Calculations on alpha-Ti (P63/mmc) (-0.8% biaxial strain in the (0001) plane) with DFT-PBEsol yield a density of states within about 0.2 eV of the Fermi energy of 1.102 states/eV per atom and a mean carrier speed at the Fermi energy of 2.684 10⁵ m/s.

With DFT-PBEsol, we obtain for ScLuO3 (P3m1) (external pressure of 10 GPa) a lowest ω_opt(Γ) (< 0 if imaginary) of 163.8 cm-1.

With DFT-PBEsol, we obtain for ScRh6C2Te2 (Pm) a crystallographic density D_x of 9.440 g/cm^3, a mean nearest-neighbor separation of 2.166 angstrom, a lattice parameter a of 7.155 angstrom, a lattice parameter b of 3.323 angstrom, a unit-cell edge length c of 7.356 angstrom and a lattice angle β of the conventional cell of 108.7 deg.

With DFT-PBE, we obtain for a sheet of HfNI a VBM depth below vacuum of 5.05 eV.

With DFT-PBEsol, we obtain for MgPb2S3 (Pmn21) an electron band mass of 0.21 m₀.

With GFN1-xTB (tight binding), we obtain for 8H-SiC (under uniaxial strain of +1% in the [1-100] direction) a V/N of 11.3 Å³/atom. In the lab, unstrained SiC (8-layer polytype, P63mc) shows a volume of 10.34 Å³/atom (diffraction).

Calculations on Y3Sc2InN6 (Cm) with DFT-PBEsol yield a V/N of 13.0 Å³/atom.

With DFT-PBEsol, we obtain for KBe2BO3F2 (R32) (geometry optimized from trigonal R32) a lattice parameter a of 4.424 angstrom, a unit-cell edge length c of 18.73 angstrom, a crystallographic density D_x of 2.416 g/cm^3, a mean nearest-neighbor separation of 1.593 angstrom and a minimum distance from Be to any other atom of 1.526 angstrom. Measurements on it find a = 4.429 Å (R32 layered structure, 300 K, synchrotron powder XRD) and a density of 2.4 g/cm³ (single crystal).

Calculations on SiWO5 (I4mm) with vdW-DF-cx yield a calculated lowest direct band-gap energy E_dir of 1.704 eV.

Calculations on cubic Laves phase CaPd2 with DFT-PBEsol yield an enthalpy of formation of -0.68 eV atom⁻¹.

Calculations on Rb4PtPd (R-3m) with PET-OMat-S (machine-learned potential) yield a lowest ω_opt(Γ) (< 0 if imaginary) of 29.23 cm-1.

With revTPSS, we obtain for cubic SrTiO3 (remark: without LO-TO splitting) a highest optical phonon frequency at Γ of 558 cm-1. In experiments on it, the highest zone-centre phonon is 546.1 cm⁻¹ (cubic perovskite, single crystal, 300 K, FTIR reflectivity).